Pt$_6$CrMo (P4/mmm)
functional: SevenNet-l3i5 (machine-learned potential)
elastic stiffness constant C$_{44}$: 98.53 GPa
Hill-averaged Poisson ratio: 0.349
longitudinal sound velocity v$_l$ (polycrystalline): 4.262 km s⁻¹
S-wave velocity of the polycrystalline material: 2.050 km s⁻¹
elastic Debye temperature θ$_D$: 275.8 K

Sn$_3$CoMn$_2$ (Cmmm)
functional: GGA-PBEsol
formation energy: -0.1 eV atom⁻¹

Al$_4$CuRh$_3$ (P4/mmm)
functional: GGA-PBEsol
K$_0$: 189 GPa

AuCuSr$_4$Sb$_2$ (P4/mmm)
functional: MACE-MPA-0 (machine-learned potential)
mean atomic volume: 31 Å³ per atom

GaAl$_5$N$_5$As (P1), biaxially strained by +2.4% in the (001) plane
functional: HSE
distance from N to its farthest first-shell neighbor: 2.079 Å
ε$_{zz}$ (z normal to the (001) plane): -1.929 %

CoLaGe$_3$ (I4mm), biaxially strained by +2% in the (001) plane
functional: rSCAN
theoretical band gap: 0.0 eV
experimental value: unstrained CoLaGe3 (I4mm): band gap 0 eV (a metal, no gap)

PdPt$_4$Fe$_5$ (Pmmm)
functional: PBEsol+SOC
electronic density of states near the Fermi level (within about 0.2 eV): 0.663 states/eV per atom
maximum local spin moment: 2.862 μB
maximum on-site orbital magnetic moment (absolute value): 0.068 μB

MgB$_4$ (Pnma), biaxially strained by +3.6% in the (001) plane, cell otherwise fixed
functional: r²SCANh
theoretical band gap: 0.7 eV